compound; symmetry; theory; atomic volume [Å3/atom]; experiment
Pd7Ta; I4/mmm; r2SCAN; 15.1; -
Ho3K3S8Zr; R-3m; r2SCAN+rVV10; 26.1; -
Sr2OBrCl; C2/m; r2SCAN+rVV10; 26.6; -
Ga2PtSc3; P4/mmm; r2SCAN; 18.4; -
Ag3ScTe6Y2; C2/m; r2SCAN+rVV10; 27.9; -
Cu5La2Pt5; Pmmm; r2SCAN; 16.9; -
Ca5MgZn6; Immm; r2SCAN; 23.1; -
Ca2Ge3MnNi4; P-4m2; r2SCAN; 16.1; -
Hg5O10Re2; P21/c; r2SCAN+rVV10; 17.1; -
GeRh6Ti5; P2/m; r2SCAN; 14.5; -
LaSc2Te4; Cmcm; r2SCAN+rVV10; 29.9; -
C30H22; P-1; r2SCAN+rVV10; 9.7; volume 10.15 Å³/atom (150 K, diffraction)